DFT results

Calculations on Bi₂O₂Se (I4/mmm) with N12 yield a ΔEf of -1.01 eV atom⁻¹. Measurements on Bi2O2Se (I4/mmm) find a formation enthalpy of -437.7 kJ/mol (298 K, temperature dependence of measured decomposition pressure).